1. Ga5Al2As3Sb4 (space group Imm2): hybrid DFT (HSE06) theoretical largest eigenvalue gap in the neighborhood of the Fermi level 0.690 eV, theoretical gap between the highest occupied and lowest unoccupied levels 0.690 eV
2. In3GaAl4P8 (space group P3m1), neutral P vacancy (site 8 of 8), 48-atom cell: DSH theoretical largest eigenvalue gap in the neighborhood of the Fermi level 0.800 eV, theoretical gap between the highest occupied and lowest unoccupied levels 0.000 eV, total spin magnetic moment of the cell 1 μB, highest spin magnetic moment among all atomic sites 0.076 μB
3. kononovite (NaMgSO4F), Mg_S^0, 32-atom cell: DFT (r2SCAN) theoretical largest eigenvalue gap in the neighborhood of the Fermi level 3.414 eV, theoretical gap between the highest occupied and lowest unoccupied levels 0.846 eV
4. TiMnO4 (space group I-4m2), Mn-site vanadium, 1 in 5: hybrid DFT (HSE06) theoretical largest eigenvalue gap in the neighborhood of the Fermi level 1.164 eV, theoretical gap between the highest occupied and lowest unoccupied levels 0.077 eV, total spin magnetic moment of the cell 13 μB, highest spin magnetic moment among all atomic sites 3.193 μB
5. beta-TaNO, Te_Ta, 12.5% Te: hybrid DFT (HSE06) theoretical largest eigenvalue gap in the neighborhood of the Fermi level 1.616 eV, theoretical gap between the highest occupied and lowest unoccupied levels 0.000 eV; vs lab value: undoped TaNO (P21/c): band gap = 2.5 eV (approximate value)
6. NiTeO4 (space group P-1), V_O^0 (next to 2 Ni and 1 Te), 36-atom cell: hybrid DFT (HSE06) theoretical largest eigenvalue gap in the neighborhood of the Fermi level 2.827 eV, theoretical gap between the highest occupied and lowest unoccupied levels 2.827 eV, total spin magnetic moment of the cell 0.000 μB, highest spin magnetic moment among all atomic sites 1.748 μB
7. MgCd7S8 (space group P3m1), Hg_Cd (site 2 of 3), 1 in 14: revM06 theoretical largest eigenvalue gap in the neighborhood of the Fermi level 3.643 eV, theoretical gap between the highest occupied and lowest unoccupied levels 3.643 eV
8. In2PAs (space group Pmc21), Sn substituting for In (site 2 of 2), 1 in 16: hybrid DFT (HSE06) theoretical largest eigenvalue gap in the neighborhood of the Fermi level 0.699 eV, theoretical gap between the highest occupied and lowest unoccupied levels 0.000 eV
9. Mg3CdTe4 (space group P-4m2), Bi_Te (next to 2 Cd and 2 Mg), 1 in 16: hybrid DFT (HSE06) (remark: doubtful) theoretical largest eigenvalue gap in the neighborhood of the Fermi level 1.393 eV, total spin magnetic moment of the cell 1 μB, highest spin magnetic moment among all atomic sites 0.340 μB; vs lab value: Mg3CdTe4 (alloy, F-43m): band gap = 2.8 eV (film)
10. Ti3SeO8 (space group P1), S_O (site 3 of 8), 1 in 24: hybrid DFT (HSE06) theoretical largest eigenvalue gap in the neighborhood of the Fermi level 2.868 eV, theoretical gap between the highest occupied and lowest unoccupied levels 2.868 eV
11. tetragonal PbTiO3: CAM-B3LYP theoretical largest eigenvalue gap in the neighborhood of the Fermi level 5.973 eV, theoretical gap between the highest occupied and lowest unoccupied levels 5.973 eV
12. Ga2Te5 (space group I4/m): DD-r2SCANH theoretical largest eigenvalue gap in the neighborhood of the Fermi level 1.603 eV, theoretical gap between the highest occupied and lowest unoccupied levels 1.603 eV; vs lab value: Ga2Te5 (I4/m): smallest direct gap = 1.36 eV (film, optical absorption corrected for scattering)
13. CsHPtF6 (space group C2), V_F^0 (site 3 of 3), 36-atom cell: GAM theoretical largest eigenvalue gap in the neighborhood of the Fermi level 2.066 eV, theoretical gap between the highest occupied and lowest unoccupied levels 0.107 eV
14. Ba2ZrSnO6 (space group P4/mmm): DFT-PBEsol theoretical largest eigenvalue gap in the neighborhood of the Fermi level 3.364 eV, theoretical gap between the highest occupied and lowest unoccupied levels 3.364 eV; vs lab value: BaZr0.5Sn0.5O3 (alloy, Pm-3m): band gap = 4.2 eV (UV-vis diffuse reflectance at room temperature)
15. Ge2N2O (space group Cm), Zn substituting for Ge, 1 in 12: DD-r2SCANH (remark: doubtful) theoretical largest eigenvalue gap in the neighborhood of the Fermi level 2.959 eV
16. Mg3In2SnO8 (space group Cm), neutral Mg-on-In antisite (site 1 of 2), 28-atom cell: r2SCAN+rVV10 theoretical largest eigenvalue gap in the neighborhood of the Fermi level 2.145 eV, theoretical gap between the highest occupied and lowest unoccupied levels 0.000 eV
17. B-Nb2O5 (space group C2/c), Li_Nb, 1 in 8: r2SCAN+D3(BJ)-ATM theoretical largest eigenvalue gap in the neighborhood of the Fermi level 1.628 eV, theoretical gap between the highest occupied and lowest unoccupied levels 0.966 eV; vs lab value: undoped Nb2O5 (phase not stated): band gap = 3.4 eV (approximate)
18. Cu2AlBS4 (space group I-4): N12 theoretical largest eigenvalue gap in the neighborhood of the Fermi level 2.212 eV, theoretical gap between the highest occupied and lowest unoccupied levels 2.212 eV
19. LaY5N6 (space group C2/m): hybrid DFT (HSE06) theoretical largest eigenvalue gap in the neighborhood of the Fermi level 1.070 eV, theoretical gap between the highest occupied and lowest unoccupied levels 1.070 eV
20. CsIn3 (space group F222): HSE12+SOC theoretical largest eigenvalue gap in the neighborhood of the Fermi level 0.319 eV, theoretical gap between the highest occupied and lowest unoccupied levels 0.319 eV
21. B4P2AsSb (space group R3m): hybrid DFT (HSE06) theoretical largest eigenvalue gap in the neighborhood of the Fermi level 0.932 eV, theoretical gap between the highest occupied and lowest unoccupied levels 0.932 eV
22. Ta3NbO10 (space group P1), V_Ta^0 (site 1 of 3), 28-atom cell: hybrid DFT (HSE06) theoretical largest eigenvalue gap in the neighborhood of the Fermi level 3.539 eV, theoretical gap between the highest occupied and lowest unoccupied levels 3.539 eV, total spin magnetic moment of the cell 1 μB, highest spin magnetic moment among all atomic sites 0.441 μB
23. MgAl10O16 (space group R3m): DFT (LDA) theoretical largest eigenvalue gap in the neighborhood of the Fermi level 4.674 eV, theoretical gap between the highest occupied and lowest unoccupied levels 4.674 eV
24. BeCdSSe (space group P3m1), neutral Be-on-Cd antisite, 36-atom cell: hybrid DFT (HSE06) theoretical largest eigenvalue gap in the neighborhood of the Fermi level 2.181 eV, theoretical gap between the highest occupied and lowest unoccupied levels 2.181 eV